Zr₂CN [I4₁/amd, no. 141] / DFT-r2SCAN / ΔHf: -1.53 eV/atom
Mo₂O₃ [P-31c, no. 163] / r2SCAN+U / magnetization M: 0.00 μB/atom
KCaSiH₃Br₂ [Pna2₁, no. 33] / DFT-HSE06 / computed smallest direct band-gap energy Eg,dir: 4.23 eV / ρ: 2.36 g/cm3 / decomposition energy ΔEd (compound minus competing phases): 83 meV atom⁻¹
(1 0 0)-oriented GaN surface [P4₂/mnm, no. 136] / DFT-r2SCAN / IP: 5.75 eV [expt.: GaN (P63mc): ionisation energy 7.5 eV (p-type; sum of electron affinity and band gap)]
LiAgSc₂S₄ [Imma, no. 74] / r2SCAN+rVV10 / mean atomic volume: 18.5 Å3/atom
CaSm₂Ni₂ [R-3m, no. 166] / DFT-r2SCAN / mean atomic volume: 27.8 Å3/atom
sulvanite Cu₃NbTe₄, temperature: 600, bands: hse06, carriers: electrons, doping: 19 / r2SCAN's bands fitted to HSE06's (with spin-orbit coupling) / Eg of the adopted band structure in HSE06 with spin-orbit interaction: 1.49 eV
Na2Al4O7 [P-1] / DFT-r2SCAN / magnetization M: 0.00 μB/atom
Ba₂TiTaO₆ [Fm-3m, no. 225] / DFT-PBEsol / mean atomic volume: 13.0 Å3/atom
(1 1 0)-oriented Pd₃Zn₄ surface [Immm, no. 71] / DFT-r2SCAN / work function Φ: 4.71 eV
Y3NiRh2 [P-3m1], (12-32) surface, no spin / DFT-r2SCAN / specific surface energy: 1.39 J/m2
RbTaO₃ [R3m, no. 160] / DFT-HSE06 / computed smallest direct band-gap energy Eg,dir: 4.51 eV
PbCuOSe [P4/nmm, no. 129] / DFT-r2SCAN / polarization-dependent reflectance difference (555 nm): 6 points
Sc4NbN5 [I4/m] / DFT-r2SCAN / K0: 237 GPa
(01-18)-oriented Mg₄O surface [R-3m, no. 166] / DFT-r2SCAN / specific surface energy: 0.66 J/m2
cubic YOF [F-43m] / evGW0 / computed bandgap: 8.61 eV [expt.: YOF (R-3m): band gap 7.2 eV (powder)]
ZrNbN [P4/nmm] / DFT-r2SCAN / Allen-Dynes logarithmic average frequency ωln calculated with the r2SCAN functional: 24.6 meV / r2SCAN London penetration depth λL in the clean limit: 50 nm / intrinsic coherence length ξ0 from r²SCAN: 239 nm / superconducting gap variation over the Fermi surface (r2SCAN): 163 % / electron–phonon coupling constant times mean square phonon energy in r2SCAN: 555 meV² / clean-limit depairing current density: 17 MA/cm²
ilmenite-type MnSnO₃ [R-3, no. 148] / r2SCAN+U / ΔHf: -1.98 eV/atom
Ni₂Ir₂Cu [C2/m, no. 12] / r2SCAN+rVV10 / ΔHf: 0.07 eV/atom
(1 1 0)-oriented Tl₂Ga₄Te₉ surface [P4/m, no. 83] / DFT-r2SCAN / specific surface energy: 0.15 J/m2
ScGa [Pm-3m] / r2SCAN+rVV10 / K0: 86 GPa
InSbTe₂ [R-3m, no. 166] / r2SCAN+rVV10 / magnetization M: 0.00 μB/atom
SrScHf₄Pt₄Cu₂Sn₅Sb [P3m1, no. 156] / DFT-r2SCAN / ρ: 10.38 g/cm3 / decomposition energy ΔEd (compound minus competing phases): 53 meV atom⁻¹ / E_coh: 5.39 eV/atom
CuPd₃O₄ [Fmmm, no. 69] / r2SCAN+U / ρ: 7.68 g/cm3 / electronic DOS g(EF): 0.139 per eV per atom